Computed values

InRhVO6 (P42nm)
functional: DFT-r2SCAN
volume: 10.9 Å³/atom

monoclinic Bi$_{3}$GaTe$_{6}$ (P2$_{1}$/c)
functional: DFT-r2SCAN
volume: 36.3 Å³/atom

Y7B (Amm2)
functional: DFT-r2SCAN
volume: 29.8 Å³/atom

orthorhombic La$_{2}$WO$_{5}$(O$_{2}$) (P2$_{1}$2$_{1}$2$_{1}$)
functional: r2SCAN+rVV10
volume: 12.9 Å³/atom

orthorhombic Ca$_{3}$Sc (Pbcm)
functional: DFT-r2SCAN
volume: 38.4 Å³/atom

monoclinic ThTi$_{6}$N$_{2}$ (C2/m)
functional: DFT-r2SCAN
volume: 16.1 Å³/atom

monoclinic CsCu$_{3}$TiSe$_{4}$ (P2$_{1}$/m)
functional: HSEsol
volume: 24.2 Å³/atom

orthorhombic Cu$_{4}$MgO$_{3}$ (Immm)
functional: DFT-r2SCAN
volume: 11.6 Å³/atom

Cr3Se4 (R-3)
functional: DFT-r2SCAN
volume: 22.4 Å³/atom

BiICl2 (Cmcm)
functional: r2SCAN+rVV10
volume: 29.2 Å³/atom

trigonal Ti$_{3}$Nb$_{5}$S$_{12}$ (P321)
functional: DFT-r2SCAN
volume: 18.1 Å³/atom

monoclinic manganese molybdate (MnMoO$_{4}$) (Cc)
functional: r2SCAN+U
volume: 12.0 Å³/atom
experiment: MnMoO4 (C2/m): volume 14.23 Å³/atom (diffraction)